First-principles data

Within PET-OMAD-S (machine-learned potential), Mo$_{2}$W$_{2}$Ta (space group Fmm2) is found to have a lowest ω$_{opt}$(Γ) (< 0 if imaginary) of 75.79 cm⁻¹.
Within SevenNet-0 (machine-learned potential), the (10$\bar{1}$0) wurtzite aluminum nitride surface (5.4 Å film) is found to have a specific surface energy of 1.92 J/m².
The (100) surface of rutile TiO2 (space group P42/mnm) (7.0 Å film) was studied in DFT (PBE), where its ionization potential (IP) equals 7.75 eV. Experiment gives TiO2 (P42/mnm) an ionisation energy of 8.2 eV ((110) face).
The point defect Si$_{P}$ in Ag$_{5}$PS$_{4}$Cl$_{2}$ (space group Amm2) (1 in 4) was studied in vdW-DF-C09 (remark: doubtful: it includes the strain energy of another functional's geometry), where its energy of substitution equals -0.66 eV.
Within DFT (PBEsol), a neutral Te vacancy in a sheet of GeTe (36-atom cell) is found to have an ionization potential (IP) of 4.07 eV.
the (11$\bar{2}$0) O3-potassium chromium disulfide surface (3.6 Å film) was studied in DFT-LDA (remark: doubtful: it includes the strain energy of another functional's geometry), where its specific surface energy equals 0.60 J/m².
Al$_{4}$Cu$_{2}$CoPt (space group Pmm2) was studied in DFT (PBE), where its volume per atom equals 13.3 Å^3/atom.
Within rev-vdW-DF2, a sheet of FeOCl (space group Pmmn) (1 layer) is found to have a cleaving energy of 0.23 J/m².
Within HSE06 hybrid DFT, a sheet of BiSb3Se4Te2 is found to have a calculated maximum bandgap in the neighbourhood of the Fermi energy of 1.305 eV and a calculated E$_{gap}$ (HOMO-LUMO) of 1.305 eV.
The point defect V$_{Hf}^{0}$ (site 2 of 3) in Hf$_{5}$CN$_{4}$ (space group Immm) (30-atom cell, from the pure elements) was studied in DFT (PBEsol), where its formation enthalpy equals 4.14 eV.
Within PBE+D3(BJ), the point defect Sn$_{Al}$ (site 1 of 3) in ordered Ga$_{0.5}$Al$_{1.5}$O$_{3}$ (space group R3) (1 in 12) is found to have a total spin moment m$_{s}$ of the cell of 0.926 Bohr magnetons and a largest single-site spin moment (m$_{max}$) of 0.251 Bohr magnetons.
ordered AlP$_{0.2}$As$_{0.8}$ (space group R3m) was studied in DFT (PBE), where its calculated minimum direct energy gap equals 1.884 eV.
Within GLLB-SC, AsSbS3 (space group C2/m) is found to have an average electron effective mass of 0.34 m_0.
Within PBEsol+D3, the (100) surface of Cd5Se2Te3 (space group I-4m2) (6.7 Å film) is found to have an ionization potential (IP) of 5.31 eV.
BiSbI$_{6}$ (space group R3) was studied in PBE+D3(BJ), where its volume per atom equals 41.2 Å^3/atom.
Within HSE06 hybrid DFT, zirconia (space group P4$_{2}$/nmc) is found to have a calculated maximum bandgap in the neighbourhood of the Fermi energy of 5.730 eV and a calculated E$_{gap}$ (HOMO-LUMO) of 5.730 eV. As measured, it has a band gap of 5.8 eV (tetragonal).
A sheet of Bi$_{2}$MnSe$_{2}$Te$_{2}$ (space group R3m) (2 layers) was studied in vdW-DF (remark: doubtful), where its ionization potential (IP) equals 4.04 eV.
the (010) CuNa$_{2}$F$_{4}$ surface (space group P2$_{1}$/c) (4.6 Å film) was studied in MACE-MPA-0 (machine-learned potential), where its specific surface energy equals 0.39 J/m².
F substituting for O (site 1 of 10) in Ta3VO10 (space group Pm) (10% F) was studied in PBEsol+U, where its total spin moment m$_{s}$ of the cell equals 1 Bohr magnetons and its largest single-site spin moment (m$_{max}$) equals 1.013 Bohr magnetons.
the (100) CoFe$_{2}$ surface (space group Fmmm) (5.7 Å film) was studied in DFT (PBE) (remark: doubtful), where its D(E) averaged from about 0.2 eV below to about 0.2 eV above E$_{F}$ equals 1.065 states/eV per atom.
Sn$_{2}$NbTiBa$_{4}$O$_{12}$ (space group I4/mmm) was studied in RPBE, where its D(E) averaged from about 0.4 eV below to about 0.4 eV above E$_{F}$ equals 0.119 states/eV per atom.
ordered Hf$_{0.25}$Zr$_{0.75}$C (space group Pm$\bar{3}$m) was studied in PBE+rVV10L, where its D(E) averaged from about 0.4 eV below to about 0.4 eV above E$_{F}$ equals 0.155 states/eV per atom and its energy of mixing ΔE$_{mix}$ (reference states: HfC and ZrC, both in space group Fm$\bar{3}$m) equals 3.035 meV atom⁻¹.
Within rev-vdW-DF2, Ga$_{9}$InAl$_{2}$N$_{12}$ (space group Cm) is found to have a hole effective mass (harmonic mean over directions) of 0.442 m_0.
Within r2SCAN meta-GGA, the (010) gold(III) oxide surface (space group Fdd2) (6.4 Å film) is found to have a specific surface energy of 1.40 J/m².